* AlCuIrZr [F-43m]: r2SCAN single-crystal elastic constant C44 42.62 GPa, ν_VRH 0.407, v_L (polycrystal) 4.757 km/s, aggregate shear-wave velocity V_S 1.884 km/s, θ_D from elastic constants 254.7 K
* WZnF6 [P312]: LDA single-crystal elastic constant C44 45.06 GPa, ν_VRH 0.345, v_L (polycrystal) 4.132 km/s, aggregate shear-wave velocity V_S 2.009 km/s, θ_D from elastic constants 296.6 K
* Sn2Ir [P42/mnm]: rSCAN (remark: doubtful: it includes the strain energy of another functional's geometry) heat of formation -0.24 eV atom⁻¹
* SbS2 [C2/m]: HSE06+D3(BJ) lowest zone-center optical phonon frequency (negative if imaginary) 45.79 cm⁻¹
* AlGaHgTeS2Se [P1]: PBEsol heat of formation -0.57 eV atom⁻¹
* ZnGaHf [Imma], using the HfGaAl cell parameters: HSE06 density of states N(E) averaged over approximately E_F ± 0.2 eV 0.423 states/eV per atom
* MoCs2OCl5 [I4mm]: CHGNet 0.3.0 (machine-learned potential) cell volume per atom 32.3 Å³/atom
* AlPtRhMn [F-43m], using the MnCoPtAl cell parameters: PBEsol (remark: without LO-TO splitting) top zone-centre optical mode 327 cm⁻¹
* InGaBP3 [P3m1]: mTASK calculated band gap E_g 0.90 eV
* layered hexagonal MoMgN2, under an applied pressure of 12 GPa: LDA calculated band gap E_g 0.83 eV
* SnSi7 [Amm2], +2.25% uniaxial strain along [001]: PBEsol lowest zone-center optical phonon frequency (negative if imaginary) 57.63 cm⁻¹, lattice thermal conductivity at 300 K, averaged over x, y and z 38.27 W/mK, κ_l,avg (300 K, no isotope scattering) 41.73 W/mK
* CrZrCN [R3m]: HSE06 (remark: not the ground state) single-crystal elastic constant C13 106.1 GPa, single-crystal elastic constant C33 405.2 GPa, single-crystal elastic constant C44 176.7 GPa, largest single-site spin moment (m_max) 2.695 μ_B, ν_VRH 0.188, v_L (polycrystal) 8.542 km/s
* monoclinic HfO2, shear strain of +1.5% between the [100] and [010] directions: r2SCAN lowest zone-center optical phonon frequency (negative if imaginary) 112.0 cm⁻¹, mean high-frequency relative permittivity 4.541, long-wavelength refractive index n_∞ averaged over polarisation directions 2.131 [lab value: HfO2 (monoclinic, P21/c): refractive index = 2.01 (film, at 550 nm, spectroscopic ellipsometry); unstrained HfO2 (phase not stated): electronic permittivity = 4 (from refractive index squared)]
* Al7As5Sb2 [I-4m2]: PET-OMat-S (machine-learned potential) cell volume per atom 25.3 Å³/atom
* Ca4Sr2TeSe4S [C2]: r2SCAN (remark: doubtful) m_e* 0.40 m₀
* PbSrF6 [R-3m]: PBEsol+U lowest zone-center optical phonon frequency (negative if imaginary) -69.69 cm⁻¹, mean high-frequency relative permittivity 2.719, long-wavelength refractive index n_∞ averaged over polarisation directions 1.649